DFT results

[DFT (LDA)] CdSn5O6 (space group P1), Tl substituting for Sn (site 3 of 5), 1 in 15: computed largest eigenvalue gap in the neighborhood of the Fermi level = 0.355 eV, computed HOMO-LUMO energy gap ΔEHL = 0.000 eV
[GFN1-xTB (tight binding)] Ge4Si (space group #8), point defect Sn_Si (site 2 of 2), 1/6 substitution: computed largest eigenvalue gap in the neighborhood of the Fermi level = 0.311 eV, computed HOMO-LUMO energy gap ΔEHL = 0.311 eV; vs expt.: undoped Ge0.8Si0.2 (alloy, Fd-3m): band gap 0.86 eV (single crystal)
[hybrid DFT (HSE06)] LuO2Sc (space group #166), point defect S_O, 12.5% S substitution: computed largest eigenvalue gap in the neighborhood of the Fermi level = 0.460 eV
[r2SCAN+D3(BJ)] scheelite-type ScVO4 (space group I41/a), neutral V vacancy, 24-atom cell: computed largest eigenvalue gap in the neighborhood of the Fermi level = 1.358 eV, computed HOMO-LUMO energy gap ΔEHL = 0.000 eV; vs expt.: undoped ScVO4 (I41/amd): optical gap 3.49 eV (77 K, lowest band of the luminescence excitation spectrum)
[DFT (LDA)] chalcopyrite ZnSnP2 (space group I-42d): computed largest eigenvalue gap in the neighborhood of the Fermi level = 0.644 eV, computed HOMO-LUMO energy gap ΔEHL = 0.644 eV; vs expt.: band gap 1.45 eV (298 K)
[hybrid DFT (HSE06)] MgCd2Zn3Se6 (space group P3m1): computed largest eigenvalue gap in the neighborhood of the Fermi level = 1.988 eV, computed HOMO-LUMO energy gap ΔEHL = 1.988 eV
[CAM-B3LYP] stannite copper cadmium tin sulphide: computed largest eigenvalue gap in the neighborhood of the Fermi level = 3.818 eV, computed HOMO-LUMO energy gap ΔEHL = 3.818 eV; vs expt.: band gap 1.45 eV
[hybrid DFT (HSE06)] delafossite CuInO2 (space group R-3m), Re substituting for In, 1 in 7 (remark: doubtful: the moment doesn't fit the electron count, so bands are partly filled on this k-mesh): computed largest eigenvalue gap in the neighborhood of the Fermi level = 1.222 eV, computed HOMO-LUMO energy gap ΔEHL = 0.000 eV, net spin magnetization integrated over the cell = 2.25 μ_B, largest on-site spin moment = 2.487 μ_B